Computed values

At the LDA level, trigonal Se (+3% axial strain in the [0001] direction) (remark: doubtful: it relaxed to a cell whose proportions differ from the given one's by over 8%) shows a volume of 23.0 Å³/atom. In the lab, unstrained Se (P3121) shows a volume of 26.10 Å³/atom (diffraction).

At the r2SCAN+D3(BJ) level, ScBiSbInO6 in R3 (at 2 GPa) shows a volume of 14.0 Å³/atom.

According to PET-OMat-S (machine-learned potential), MgPb2SnS4 in C2/m has a volume of 24.3 Å³/atom.

According to PET-OMat-S (machine-learned potential), CdBe3Te4 in Pmm2 has a volume of 25.7 Å³/atom.

According to HSE06, ScMo5 in C2/m (-1.5% (001) biaxial strain) has a volume of 15.8 Å³/atom.

According to r2SCAN, Cs2K3NaH4F2 in C2 has a volume of 23.4 Å³/atom.

According to MS2, Ga2GeSe in I-42d (at 4 GPa) has a volume of 22.5 Å³/atom.

According to PBEsol, Ca2AgAu in Amm2 has a volume of 25.0 Å³/atom.